First-principles data

Compound; Symmetry; System; Functional; Remark; Result; experiment
InBN₂; P3m1; -; DFT-PBEsol; -; enthalpy of formation 0.09 eV per atom; -
2H-Si₀.₅Ge₀.₅; -; -; DFT (LDA); -; enthalpy of formation 0.03 eV per atom; -
Au₉Ag₂CuIn₃; P3m1; -; MACE-MPA-0 (machine-learned potential); -; enthalpy of formation -0.03 eV per atom; -
CsNaPb2Br6; P4/mmm; at 1 GPa; HSEsol; -; calculated electronic band gap 2.02 eV; -
MgTi₂P₂O₁₀; P2₁/c; +0.75% [010]/[100] shear strain; DFT-PBEsol; -; "mean nearest-neighbour (NN) spacing 1.627 Å; shortest bond length from P to its first coordination sphere 1.534 Å; distance from phosphorus to the furthest atom in its first coordination sphere 1.548 Å"; -
SnZrO₃; Pm3̄m; -; DFT-PBE; -; average electron effective mass 0.25 mₑ; -
PtSi; P63mc; -; DFT-r2SCAN; -; enthalpy of formation -0.42 eV per atom; PtSi (Pnma): formation enthalpy -120 kJ/mol (298.15 K)
ordered Hg₀.₆₂₅Zn₀.₃₇₅S₀.₈₇₅Se₀.₁₂₅; P3m1; -; Stillinger-Weber (force field); without LO-TO splitting; maximum zone-center phonon frequency (no LO-TO splitting) 445 1/cm; -
LuNiP; F4̄3m; -; PBE0; -; calculated lowest direct bandgap 2.227 eV; -
TaNbO₅; Pm; -; DFT-PBE; doubtful; average electron effective mass 0.53 mₑ; -
HgI2-type zinc(II) chloride; -; -; revPBE+D3(BJ); -; calculated electronic band gap 3.93 eV; -
InSc₂BN₄; P3m1; -; DFT-r2SCAN; -; hole effective mass m_h* harmonically averaged over directions 0.629 mₑ; -
CoNi₂Cu₃; Pmmm; under uniaxial strain of -2% in the [010] direction; DFT-PBE; -; "cell length a 2.548 Å; unit cell dimension b 3.463 Å; c lattice constant 7.727 Å; density ρ 8.936 g/cm^3; mean nearest-neighbour (NN) spacing 2.493 Å; shortest bond length from Cu to its first coordination sphere 2.521 Å"; -
orthorhombic perovskite lanthanum indium oxide; -; biaxial ε_∥ = +1%, (001) plane; DFT-PBE; -; "distance from indium to the furthest atom in its first coordination sphere 2.237 Å; strain perpendicular to the (001) plane -0.961 %"; -
monoclinic potassium hexabromostannate(IV); -; biaxial ε_∥ = -1.5%, (001) plane; r2SCAN+rVV10; -; average electron effective mass 0.62 mₑ; -
ordered HfNCl₀.₅Br₀.₅; -; two-dimensional (2D) nanosheet; DFT-PBE; -; calculated electronic band gap 2.18 eV; -
ordered Ge₀.₇₅Si₀.₂₅; P6₃mc; biaxial ε_∥ = -2.4%, (0001) plane; DFT-PBEsol; -; volume 21.3 Å^3/atom; -
Zr₃Si₅C₈; P4̄; -; rSCAN; -; enthalpy of formation -0.14 eV per atom; -
NbMoC₂; Pmm2; biaxial ε_∥ = +1%, (001) plane; DFT-PBEsol; -; volume 10.9 Å^3/atom; -
GaScAl2O6; Pmma; Pmma order with 33% unlike pairs; MACE-MPA-0 (machine-learned potential); -; enthalpy of formation -2.90 eV per atom; -
CaCu3Ti4O12; Im-3; +1.5% biaxial strain in the (111) plane; DFT-PBEsol; -; "cell length a 7.413 Å; density ρ 5.009 g/cm^3; mean nearest-neighbour (NN) spacing 1.989 Å; shortest bond length from Ca to its first coordination sphere 2.582 Å; distance from calcium to the furthest atom in its first coordination sphere 2.620 Å; strain perpendicular to the (111) plane -1.291 %"; unstrained CaCu3Ti4O12 (Im-3): a = 7.39 Å (polycrystal, X-ray diffraction)
NbZrCrN₃; I4mm; -; optB88-vdW; doubtful: it includes the strain energy of another functional's geometry; enthalpy of formation -1.24 eV per atom; -
MoSn₂; P6₂22; -; HSE06@PBE; doubtful: the step to a band edge, which was taken from another method's bands, may not hold here; calculated electronic band gap 0.58 eV; -
CsHgAs₃O₆; R3; biaxial ε_∥ = -1%, (0001) plane; DFT-r2SCAN; -; "hole effective mass m_h* harmonically averaged over directions 0.933 mₑ; strain-induced change in total energy 0.965 meV/atom; avg. in-plane stress (+ = tension) -0.548 GPa"; -